Q: What does r²SCAN, of the electrons alone give for LiTaO2 (space group P63/mmc)?
A: The optical index n is 2.715 and the birefringence is 1.156.

Q: What does DFT-r2SCAN give for CuKI3 (space group #12)?
A: The density is 4.32 g/cm³, the signed distance to the hull of all other phases (positive above) is 37 meV per atom and the atomization energy per atom is 2.44 eV/atom.

Q: What does DFT-HSE06 give for Ni2In-type strontium fluoride (space group #194)?
A: The average volume per atom is 14 Å³/atom.
When SrF2 (Fm-3m) is measured, the volume is 15.54 Å³/atom (diffraction).

Task: estimate the DFT-HSE06 result for SnSrRa (space group #62).
Answer: calculated band-gap energy 0.5 eV

Task: estimate the DFT-r2SCAN result for Ga2Co2S5 (space group #5).
Answer: heat of formation -0.7 eV/atom

Q: What does DFT-HSE06 give for SrSe11O23 (space group Pm)?
A: The calculated smallest direct gap is 4.43 eV.

Task: estimate the DFT-PBE result for defect chalcopyrite zinc gallium selenide (space group #82).
Answer: density 4.93 g/cm³, signed distance to the hull of all other phases (positive above) -24 meV per atom and atomization energy per atom 3.05 eV/atom
As measured, ZnGa2Se4 (I-4) has a density of 5.21 g/cm³ (defect chalcopyrite, structure uncertain).

Q: What does DFT-r2SCAN give for LiTi2In (space group I4/mmm)?
A: The magnetization M is 0.0 μB per atom.

Q: What does an independent-particle absorption spectrum (r²SCAN, shifted to HSE06's gap) give for zinc hexafluorostannate (space group #148) (gap: HSE06, wavelength: 589, thickness: 500)?
A: The calculated absorption onset offset E_onset − Eg is 0.65 eV, the spread of the absorption onset energy E_onset between polarisations is 0.03 eV, the optical absorption coefficient α at 589 nm is 0.00 per μm, the photovoltaic efficiency limit for an absorber thickness of 500 nm is 0.0 % and the Abbe number (νd) is 79.9.

Task: estimate the r²SCAN+rVV10 result for ZrSe2S (space group P21/m) (gap: HSE06, wavelength: 589, thickness: 500).
Answer: calculated Kane energy parameter of the lowest vertical band-to-band transition 0.00 eV

Task: estimate the DFT-r2SCAN result for calcite-type scandium borate.
Answer: shear modulus 86 GPa and E-modulus 222 GPa

Q: What does DFT-PBE give for AuMgCa (space group #62)?
A: The magnetization M is 0.0 μB per atom.

Task: estimate the DFT-r2SCAN result for Fe3Re2Si (space group #194).
Answer: heat of formation -0.1 eV/atom

Task: estimate the rev-vdW-DF2 result for Sn2LiP2 (space group #166).
Answer: heat of formation -0.2 eV/atom

Q: What does vdW-DF3-opt2 give for CaCl2 (space group P-3m1)?
A: The average volume per atom is 27 Å³/atom.
In the lab, CaCl2 (Pnnm) shows a volume of 28.09 Å³/atom (diffraction).

Q: What does optB86b-vdW give for antimony pentachloride (space group #194)?
A: The average volume per atom is 31 Å³/atom.
Measurements on it find a volume of 31.50 Å³/atom (diffraction).

Task: estimate the r²SCAN+rVV10 result for ZrYTlS6 (space group #44).
Answer: average volume per atom 23 Å³/atom

Task: estimate the r²SCAN+rVV10 result for Ga2NiCa (space group #63).
Answer: average volume per atom 18 Å³/atom
Experiment gives it a volume of 18.29 Å³/atom (293 K, diffraction).

Q: What does DFT-HSE06 give for Cu2ZnSnSeS3 (space group P1)?
A: The calculated band-gap energy is 1.3 eV.

Q: What does DFT-r2SCAN give for rock-salt silver chloride (space group #225)?
A: The density is 5.58 g/cm³, the signed distance to the hull of all other phases (positive above) is -51 meV per atom and the atomization energy per atom is 2.73 eV/atom.
In experiments on it, the density is 5.56 g/cm³ (single crystal, 293 K) and the cohesive energy is 127 kcal/mol (six-coordinate structure).

Task: estimate the DFT-PBE result for iron(II) tantalate (space group #146).
Answer: magnetization M 0.0 μB per atom

Q: What does HSEsol give for SrBaI4 (space group #19)?
A: The heat of formation is -1.9 eV/atom.

Q: What does DFT-r2SCAN give for KNi2As2 (space group P-3m1)?
A: The calculated band-gap energy is 0.0 eV.

Q: What does DFT-r2SCAN give for VNbLaSrO6 (space group #7)?
A: The maximum local moment m_max is 1.88 μB, the magnetisation μ0M is 0.00 T and the energy of the lowest non-ferromagnetic order relative to the ferromagnetic state is -69 meV per magnetic atom.

Q: What does r²SCAN+rVV10 give for Nb2CrS4 (space group #9) (remark: the magnetic order is undecided)?
A: The magnetization M is 0.0 μB per atom.

Task: estimate the r²SCAN linear response result for Fe2OBr4 (space group #12) (transition: Néel).
Answer: Weiss constant θ from linear-response Jij -1146 K, magnon bandwidth from linear-response theory 104 meV and spin-wave velocity vsw from linear-response theory 30.9 km/s

Q: What does DFT-PBE give for LuCs2Cl5 (space group #70)?
A: The heat of formation is -2.2 eV/atom.

Task: estimate the r²SCAN+U result for LiV4O5 (space group I4/m).
Answer: density 5.08 g/cm³ and electronic density of states at the Fermi level N(EF) 0.404 per eV per atom

Task: estimate the DFT-r2SCAN result for AgYS2 (space group #160).
Answer: density 4.57 g/cm³, signed distance to the hull of all other phases (positive above) 38 meV per atom and atomization energy per atom 4.75 eV/atom

Task: estimate the DFT-r2SCAN result for Zr3Os3BeSi2 (space group P-62m).
Answer: density 11.03 g/cm³, signed distance to the hull of all other phases (positive above) -71 meV per atom, atomization energy per atom 6.91 eV/atom and electronic density of states at the Fermi level N(EF) 0.19 per eV per atom

Q: What does DFT-PBE give for cubic double perovskite SFMO?
A: The average volume per atom is 13 Å³/atom.
Measurements on Sr2FeMoO6 (I4/mmm) find a volume of 12.28 Å³/atom (diffraction).

Q: What does r²SCAN+rVV10 give for PdMgF6 (space group #14)?
A: The magnetization M is 0.0 μB per atom.